DFT results

[HSE06@PBE] BiSbSe2Te in R-3m, sheet, 3 layers: calculated direct gap Eg,dir = 0.795 eV; vs experiment: bulk BiSbSe2Te (alloy, R-3m): band gap = 0.26 eV (5 K, onset of infrared transmittance)